Calculated properties

Formula, Space group, Functional, Average volume per atom [Å³ per atom], experimental value
Sc3PtZn3Si2, P-62m, r²SCAN, 17, -
Eu3Zn2Sb3O14, R-3m, r²SCAN, 12, -
LaBi2Cu2O4Se2, I4/mmm, r²SCAN+rVV10, 17, -
Dy2Ni2Al, Immm, r²SCAN, 18, -
RhGe2, C2/m, r²SCAN, 16, -
Ca6AuN3, P2_1/m, r²SCAN, 21, -
K3GdAs2S8, C2/c, r²SCAN+rVV10, 27, "volume 27.30 Å³/atom (200 K, diffraction)"
HfVRu2, Fm-3m, r²SCAN, 15, -
Nd5Tc2O12, C2/m, r²SCAN, 14, -
Ca3ZnAl3Si2, P-62m, r²SCAN, 20, -
ZrRu4Zn2Ge, P4/mmm, r²SCAN, 14, -
Ta4Rh5In, P4/mmm, r²SCAN, 16, -
Ag4Te, I4/m, r²SCAN, 20, -
MgNbRu2, Fm-3m, r²SCAN, 15, -
C4H3NO3, P21/c, r²SCAN+rVV10, 9, "volume 9.94 Å³/atom (150 K, diffraction)"
Rb3LaP2S8, P2_1, r²SCAN+rVV10, 27, -